First-principles data

When Cu2Ti2Th2O (I4/mmm) is calculated with r2SCAN meta-GGA, the formation energy is -0.9 eV/atom.
When Sc2YB6 (P6/mmm) is calculated with r2SCAN meta-GGA, the formation energy is -0.8 eV/atom.
When PtZrHo (P-62m) is calculated with r2SCAN meta-GGA, the formation energy is -0.9 eV/atom.
We ran r2SCAN meta-GGA on ZnCd2HgS4 (Pmn2_1) and found that its formation energy is -0.7 eV/atom.
In the lab, VAl3 (I4/mmm) shows a formation enthalpy of -111 kJ/mol (at 298 K, by calorimetry). When D022 VAl3 (I4/mmm) is calculated with r2SCAN meta-GGA, the formation energy is -0.3 eV/atom.
When Ta5Ti3C4 (Pmc2_1) is calculated with r2SCAN meta-GGA, the formation energy is -0.7 eV/atom.
When Ru4ScDySi2C2 (Amm2) is calculated with DFT (PBEsol), the formation energy is -0.6 eV/atom.
We ran DFT (PBEsol) on W2Be (I4/mcm) and found that its formation energy is -0.1 eV/atom.
When Ga3CuY (I4mm) is calculated with r2SCAN meta-GGA, the formation energy is -0.5 eV/atom.
When V2SiO4 (Imma) is calculated with r2SCAN meta-GGA, the formation energy is -2.6 eV/atom.
When Ni4Co2Fe3Mn3 (Pmm2) is calculated with r2SCAN meta-GGA, the formation energy is -0.2 eV/atom.
We ran r2SCAN meta-GGA on Ir6ZrEr (P4/mmm) and found that its formation energy is -0.7 eV/atom.